r²SCAN run on InPtCa4 (C2/c) finished: ε′(633 nm) = -8.4, imaginary permittivity ε″ at 633 nm = 12
r²SCAN run on Zn9AgNi2 (P4/mmm) finished: ε′(633 nm) = -9.1, imaginary permittivity ε″ at 633 nm = 18
r²SCAN run on SrMg3P4O14 (P2_1/c) finished: ⟨q_Bader⟩(Sr) = 1.72 e, ⟨q_Bader⟩(Mg) = 1.78 e, ⟨q_Bader⟩(P) = 3.88 e, ⟨q_Bader⟩(O) = -1.61 e
r2SCAN+rVV10 run on K8SrTe6 (I-42m) finished: avg. Bader vol. (K) = 22.9 Å^3, avg. Bader vol. (Sr) = 24.6 Å^3, avg. Bader vol. (Te) = 58.6 Å^3
r²SCAN run on Y4O4S3 (Amm2) finished: electron effective mass = 0.41 m_e
r²SCAN run on Y4LaSe5 (C2/m) finished: ε′(633 nm) = -4.3, imaginary permittivity ε″ at 633 nm = 2.7
r²SCAN run on Zn9Pt2Y (I4_1/amd) finished: imaginary part of the interband dielectric function at 3 eV = 14, imaginary part of the interband dielectric function at 5 eV = 5.5
r²SCAN run on Zn2Cu7Mg3 (R-3m) finished: ρλ along the worst axis = 11.2 ×10⁻¹⁶ Ω m²
r²SCAN run on Pd4TiLa2Sb3 (P-4m2) finished: 4d-projected electron count per Pd site in the occupied bands = 9.3, band center ε_4d − E_F of occupied Pd states = -3.64 eV, 5s-projected electron count per Sb site in the occupied bands = 1.5, band center ε_5s − E_F of occupied Sb states = -10.22 eV, 5p-projected electron count per Sb site in the occupied bands = 3.6, band center ε_5p − E_F of occupied Sb states = -3.55 eV
r²SCAN run on CaZn3Ge2 (C2/m) finished: bare conduction-electron plasma energy E_p = 3.05 eV, lowest of the three principal unscreened plasma energies = 1.79 eV, position of the lowest plasmon resonance = 14.04 eV, solar absorptance at zero transmittance = 44 %, luminous transmittance of a 10 nm thick film = 15 %, spectral extent of optical hyperbolicity = 0.15 eV
r²SCAN run on Heusler GaNbNi2 (Fm-3m) finished: ε′(633 nm) = 13, imaginary permittivity ε″ at 633 nm = 19
r2SCAN+rVV10 run on Au3KRb2As2 (R-3m) finished: E above hull = 27 meV per atom, cohesive energy = 3.04 eV atom⁻¹, density = 6.86 g cm⁻³, E_form (SOC) = -0.516 eV atom⁻¹
r²SCAN run on TiRhPd2 (P4/mmm) (remark: metallic, and in good metals electrons carry most of the heat) finished: bulk/shear modulus ratio = 2.18, v_l = 5.76 km/s, shear-wave speed c_s = 3.08 km/s, average elastic wave velocity v_m = 3.44 km/s, Debye temp. = 420 K, glass limit of κ_lat = 1.1 W/m·K
r²SCAN run on Ga8PdSc2 (P4/mmm) (remark: metallic, and in good metals electrons carry most of the heat) finished: bulk/shear modulus ratio = 2.33, v_l = 4.60 km/s, shear-wave speed c_s = 2.40 km/s, average elastic wave velocity v_m = 2.69 km/s, Debye temp. = 311 K, glass limit of κ_lat = 0.79 W/m·K
r²SCAN run on Cs2Mg5Sn3 (I4/mmm) finished: ε′(633 nm) = 16, imaginary permittivity ε″ at 633 nm = 23
r2SCAN+rVV10 run on Sc4GeTe4 (C2/m) finished: elastic shear modulus = 36.0 GPa, Young's modulus = 87.5 GPa, Poisson ratio = 0.22, density = 5.30 g cm⁻³, bulk modulus = 51.1 GPa, elastic anisotropy index Aᵁ = 0.30
r2SCAN+rVV10 run on SnLa6S5 (C2/m) finished: ε′(633 nm) = -0.10, imaginary permittivity ε″ at 633 nm = 6.9
r²SCAN run on Sc2Se (C2/m) finished: Fermi-level density of states = 0.66 per eV per atom
r²SCAN run on PtAcGeO6 (P312) finished: 5d-projected electron count per Pt site in the occupied bands = 7.3, band center ε_5d − E_F of occupied Pt states = -4.31 eV, 6d-projected electron count per Ac site in the occupied bands = 0.9, band center ε_6d − E_F of occupied Ac states = -3.45 eV, 5f-projected electron count per Ac site in the occupied bands = 0.4, band center ε_5f − E_F of occupied Ac states = -2.90 eV
HSE06 run on strontium manganese trioxide (P6_3mc) finished: computed min. direct gap = 3.90 eV [observed: SrMnO3 (4H hexagonal perovskite, P63/mmc): band gap = 2.5 eV (film, UV-Vis transmission)]
r²SCAN run on PaCr2AgO8 (I-4m2) finished: magnetic moment on the protactinium atom = 0.10 Bohr magnetons
r2SCAN+U+rVV10 run on TlMn2Br6 (P-31m) finished: principal component of the electric field gradient at the manganese site = 0.84 ×10²¹ V/m², asymmetry parameter η of the Mn EFG tensor = 0.00, size of the Mn NMR quadrupolar coupling C_Q = 6.67 MHz, highest Mn NQR frequency = 2.00 MHz
r²SCAN run on Al3Pd4Mg (P4/mmm) finished: spectral extent of optical hyperbolicity = 0.00 eV, average interband ε₂ between 800 and 2500 nm = 6.2
r2SCAN+rVV10 run on bis(guanidinium) hexafluorosilicate (C2/m) finished: hole mass along the b-axis = 1.3 m_e, c-axis hole effective mass = 2.0 m_e